Simulation summary

Calculations on Ca3Ru2O7 [Cmc21] with r²SCAN+rVV10 (remark: the magnetic order is undecided) yield a largest atomic moment of 1.12 μB, a magnetisation of 0.32 T, a size of the spin polarisation at Fermi level of 100 % and a lead of parallel spins over the best other order of 0.0 meV per magnetic atom. Experimentally, Ca3Ru2O7 (Cmc21) has an ordered moment of 1.8 μB (for Ru, give or take 0.2, at 3.5 K, by neutron diffraction, on a single crystal).

With DFT (PBEsol), we obtain for hexagonal TiVSi [P-62m, No. 189] a largest atomic moment of 0.39 μB, a magnetisation of 0.13 T, a size of the spin polarisation at Fermi level of 43 % and a lead of parallel spins over the best other order of 6 meV per magnetic atom.